r2SCAN predicts that monoclinic H4Na2O4Zn (space group P21/c) (remark: without LO-TO splitting) has a highest zone-center phonon frequency of 3751 cm-1.
r2SCAN gives IrPdB (space group Fdd2) (remark: without LO-TO splitting) a highest zone-center phonon frequency of 720 cm-1.
r²SCAN+rVV10 predicts that rhombohedral Sc2Se3 (space group R-3m) (remark: without LO-TO splitting) has a highest zone-center phonon frequency of 298 cm-1.
Measurements on BaO (Fm-3m) find a highest zone-centre phonon of 146 cm⁻¹ (infrared TO mode). r2SCAN gives NiAs-type BaO (space group P63/mmc) (remark: without LO-TO splitting) a highest zone-center phonon frequency of 432 cm-1.